DFT results

Ga3SbPAs (space group P3m1), on the lattice of In3SbPAs by DFT (LDA) => calculated bandgap 0.00 eV
Pb3SSeTe (space group No. 156) by DFT-PBEsol => Hill-averaged shear modulus G_H 29.46 GPa, VRH Young's modulus 74.37 GPa, elastic stiffness c11 89.97 GPa, elastic stiffness c12 27.06 GPa, elastic stiffness c13 40.48 GPa
β-copper monochloride by PBE+D3 (remark: without LO-TO splitting) => highest-frequency Γ mode without LO–TO splitting 268 cm^-1 [measured: CuCl (F-43m): highest zone-centre phonon = 173 cm⁻¹ (single crystal, 80 K, Raman)]
InGa3N4 (space group No. 156), -1% [0001] uniaxial strain by PBE+D3(BJ) => hole effective mass m_h* harmonically averaged over directions 0.421 m₀
fct iron platinum by DFT-PBE => V/N 14.1 Å³/atom [measured: volume = 13.80 Å³/atom (diffraction)]
ZnSiN2 (space group R-3m) by SCAN => calculated lowest direct bandgap 3.192 eV
Y3TiO6 (space group No. 189), under biaxial strain of +2.25% in the (0001) plane by DFT-r2SCAN => strain perpendicular to the (0001) plane -1.734 %
MoWSe6 (space group No. 99) by DFT-PBE (remark: without LO-TO splitting) => highest-frequency Γ mode without LO–TO splitting 354 cm^-1
W6C5 (space group No. 12) by PET-OMat-S (machine-learned potential) => Hill-averaged shear modulus G_H 172.9 GPa, VRH Young's modulus 445.2 GPa, Hill-averaged Poisson ratio 0.287, longitudinal sound velocity v_l (polycrystalline) 6.036 km s⁻¹, S-wave velocity of the polycrystalline material 3.298 km s⁻¹, elastic Debye temperature θ_D 491.7 K
GeSe, sheet, +0.75% uniaxial strain along a shortest lattice vector by DFT-PBE => strain energy 0.211 meV atom⁻¹, uniaxial stress (tension positive) 0.242 N/m
scandium sesquioxide (Sc2O3) (space group No. 33) by rigid-ion Morse (force field) => V/N 12.6 Å³/atom [measured: Sc2O3 (Ia-3): volume = 11.96 Å³/atom (diffraction)]
gamma-copper monoiodide by r²SCAN+D3(BJ) => volumetric mass density 5.925 g/cm^3, mean distance to the closest neighbouring atom 2.588 Å, cell length a 5.977 Å, minimum nearest-neighbour distance for Cu 2.588 Å [measured: density = 5.63 g/cm³ (marshite), a = 6.05 Å (zincblende, 298 K)]
InGaN2 (space group No. 156) by DFT-PBE => cell length a 3.398 Å, unit-cell edge length c 16.69 Å, volumetric mass density 6.345 g/cm^3, mean distance to the closest neighbouring atom 2.028 Å, minimum distance from N to its nearest neighbors 1.947 Å, largest N–ligand distance in the first coordination shell 2.200 Å
NaBaZrBiO6 (space group No. 216) by DFT-r2SCAN => cell length a 8.324 Å, volumetric mass density 6.409 g/cm^3, mean distance to the closest neighbouring atom 2.252 Å
InS, sheet, -1.5% uniaxial strain in its plane, at right angles to a shortest lattice vector by TPSS => electron effective mass m* 0.26 m₀
CdZnO2 (space group Pmc21), P1 order with 67% unlike pairs by DFT-r2SCAN => volumetric mass density 6.222 g/cm^3, mean distance to the closest neighbouring atom 2.028 Å, cell length a 3.394 Å, unit cell dimension b 6.006 Å, unit-cell edge length c 5.493 Å